First-principles data

Crystal	Symmetry	Case	lab value	Functional	Mean atomic volume [Å^3/atom]
tetragonal Rh6CrY	P4/mmm	-	-	DFT-PBEsol	14
trigonal Ti5HfC4	P3m1	-	-	hybrid DFT (HSE06)	13
orthorhombic InHg2AgSe2S2	Fmm2	-	-	DFT (r2SCAN)	27
hexagonal Pd2RuMg3Si3	P-62m	-	-	PET-OMAD-S (machine-learned potential)	15
hexagonal PdLaAs	P-6m2	-	-	DFT (r2SCAN)	23
TaW4Cr4	I4/mmm	at 9 GPa	-	DFT (r2SCAN)	14
cubic NbNi	Pm-3m	-	-	mBEEF	14
orthorhombic AlB7N8	Imm2	-	-	r2SCAN+D3(BJ)	10
Lu2Sc6SbAs7	Imm2	-	-	SevenNet-l3i5 (machine-learned potential)	22
A15 Mo	-	-	Mo (Im-3m): volume 15.57 Å³/atom (diffraction)	DFT (r2SCAN)	16
orthorhombic AuSrSi2	Cmcm	-	-	SevenNet-0 (machine-learned potential)	21
orthorhombic Sn2AuMg	Cmcm	-	-	PET-OMat-S (machine-learned potential)	24
rhombohedral MnBiO3	R3m	-	-	DFT-PBEsol	12
melilite-type CuBa2Ge2O7	-	-	-	DFT-PBEsol	16
tetragonal ZrTe	I41md	-	ZrTe (P-6m2): volume 23.68 Å³/atom (diffraction)	CAM-B3LYP	24
coesite (SiO2)	C2/c	uniaxially strained by -1.6% along [001]	unstrained SiO2 (C2/c): volume 12.71 Å³/atom (diffraction)	DFT-PBEsol	12
tetragonal InCuCo	I4mm	-	-	DFT (r2SCAN)	14
trigonal BeNa2GeSb2	P3m1	-	-	PET-OMAD-S (machine-learned potential)	25
Ga2AlP2As	Pmm2	-	-	GFN1-xTB (tight binding)	22
Ta3Nb2MoC6	P3m1	-	-	DFT-PBEsol	11
monoclinic AuCuCo6	P2/m	-	-	EAM (force field)	12
orthorhombic Pb2CSn	Ama2	+0.5% isotropic strain within the (001) plane	-	DFT (r2SCAN)	26
orthorhombic Sn3PbTeSe3	Amm2	-	-	DFT (r2SCAN)	30
CrSi	Pm-3m	-	CrSi (P213): volume 12.33 Å³/atom (diffraction)	DFT (LDA)	11
CaIrO3-type Al2O3	Cmcm	-	Al2O3 (R-3c): volume 8.47 Å³/atom (diffraction)	DFT (r2SCAN)	8
trigonal ZnS	P3m1	-	ZnS (10-layer polytype, P63mc): volume 19.76 Å³/atom (diffraction)	DFT-PBEsol	19
Al3BN3P	Cm	-	-	mBEEF	11
tetragonal SnIn2Ni5	I4/mmm	-	-	DFT (r2SCAN)	14
PuF3	P63/mmc	-	-	DFT (r2SCAN)	13
cubic HfLa	Pm-3m	-	-	DFT-PBEsol	26
monoclinic BiSbTe2O7	C2	-	-	hybrid DFT (HSE06)	17
Hf4Co2NiPt	Pm	at 10 GPa	-	DFT (r2SCAN)	16